First-principles data

- ZrPdGa (space group P-62m, hexagonal): r2SCAN net magnetic moment 0.00 μB per atom
- Zn<sub>5</sub>Sb<sub>2</sub>Br<sub>4</sub> (space group C2, monoclinic): r2SCAN+rVV10 volume 28.3 Å³ per atom
- KNa<sub>2</sub>BP<sub>2</sub> (space group C2/m, monoclinic): DD-RSH-CAM calculated band gap 3.30 eV
- K<sub>2</sub>Cu<sub>2</sub>ThS<sub>4</sub> (space group C2/m, monoclinic): HSE06 calculated band gap 1.95 eV [experiment: band gap = 2.17 eV (optical measurement)]
- FrUNbO6 (space group P41): r2SCAN formation energy -3.00 eV per atom
- AlTiTaO<sub>6</sub> (space group P312, trigonal): r2SCAN formation energy -3.20 eV per atom
- lithium borofluoride (LiBF<sub>4</sub>) (space group I-4, tetragonal): r2SCAN largest coupling of a longitudinal thickness vibration 9.2 %, largest longitudinal piezoelectric stress coefficient 0.14 C/m², largest transverse coefficient e31,f of a clamped film 0.22 C/m², largest harvesting figure e31,f²/ε 2.0 GPa, hydrostatic piezoelectric coefficient 0.0 pC/N
- NaSrTi<sub>2</sub>VSiO<sub>10</sub> (space group C2, monoclinic): r2SCAN electronic permittivity 4.31, lowest optical vibration at Γ 68 cm⁻¹, highest vibration at Γ, with the longitudinal shift 977 cm⁻¹, mean frequency of the polar vibrations 162 cm⁻¹
- Si2ON2 (space group Cmc21): HSE06 calculated band gap 6.68 eV
- YRuSi (space group Pnma): PBEsol, Reuss's bound at 300 K Reuss bulk modulus at 300 K by PBEsol 137.3 GPa
- SrCaN (space group R-3m, rhombohedral): optB86b-vdW density 3.04 g/cm³, energy above competing phases 18 meV/atom, states at Fermi level 0.31 per eV per atom
- Cs<sub>2</sub>Au (space group I4/mmm, tetragonal): r2SCAN+rVV10 formation energy -0.21 eV per atom